Calculated properties

[r2SCAN] TaCo2 (No. 227), ε_biax = -0.5% in the (111) plane: net magnetic moment = 1.0 μB per atom
[PBE] Ba2RuTaO6 (No. 123), ε_biax = +3% in the (001) plane: net magnetic moment = 0.1 μB per atom
[LDA] Mn3Ge (No. 194): net magnetic moment = 1.1 μB per atom [experiment: Mn3Ge (D0_22, I4/mmm): saturation moment per atom = 0.23 μB (298 K, composition Mn3.4Ge)]
[PBE] Sr3TiRu2O9 (No. 65), uniaxial strain ε = +1.5% along [100]: net magnetic moment = 0.2 μB per atom
[r2SCAN] RbSi3VO9 (P-6c2): net magnetic moment = 0.0 μB per atom
[PBE] VAsBr, freestanding sheet, biaxial strain ε_∥ = +1% (remark: doubtful: the smearing may have much effect on the result): net magnetic moment = 0.3 μB per atom
[revPBE] FePtNi6 (No. 123): net magnetic moment = 0.9 μB per atom
[PBEsol] Mn2CoPd (No. 123), uniaxial [001] strain of +2%, laterally clamped: net magnetic moment = 2.3 μB per atom
[PBE] Ti3CuAl2 (No. 10), ε_biax = +1% in the (001) plane: net magnetic moment = 0.1 μB per atom
[r2SCAN] Cr3NiSb4 (No. 164): net magnetic moment = 1.3 μB per atom
[PBE] HfCoNiSi2 (No. 119), uniaxial strain ε = +3% along [001]: net magnetic moment = 0.1 μB per atom
[PBE+U] GdWC2 (No. 62): net magnetic moment = 0.0 μB per atom
[LAK] hexagonal manganese antimonide: net magnetic moment = 1.8 μB per atom [experiment: saturation moment per atom = 1.76 μB (NiAs type)]
[PBE] MoReS4 (No. 187): net magnetic moment = 0.1 μB per atom
[AM05] NaFeO2 (C2/m), +2% biaxial strain in the (001) plane, other dimensions held: net magnetic moment = 0.0 μB per atom [experiment: unstrained NaFeO2 (R-3m): saturation moment per atom = 1.25 μB (in a saturating field, pulsed-field magnetization to 25 T)]
[PBE] cesium hexachlororuthenate (No. 225), uniaxial strain ε = +1.5% along [001]: net magnetic moment = 0.2 μB per atom
[PBE] HFeO2 (Pnma): net magnetic moment = 0.2 μB per atom
[PBE] Fe4Co3Ni (No. 229), uniaxial [111] strain of +2%, laterally clamped: net magnetic moment = 2.1 μB per atom
[PBEsol] PbFe2TiO6 (R3), on the lattice of PbFe2SnO6: net magnetic moment = 0.0 μB per atom
[PBE] Mn2HfTiO6 (No. 146), ε_biax = +1% in the (0001) plane: net magnetic moment = 0.0 μB per atom
[PBE] TiRuO4 (No. 31), uniaxial strain ε = -2.25% along [001]: net magnetic moment = 0.0 μB per atom
[PBEsol] chromium dioxide (No. 62), FM spin arrangement: net magnetic moment = 0.7 μB per atom [experiment: CrO2 (P42/mnm): saturation moment per atom = 0.677 μB]
[r2SCAN] MoVS4 (P-6m2): net magnetic moment = 0.2 μB per atom
[PBEsol] iron monoaluminide (No. 221), uniaxial strain ε = +1% along [001]: net magnetic moment = 0.4 μB per atom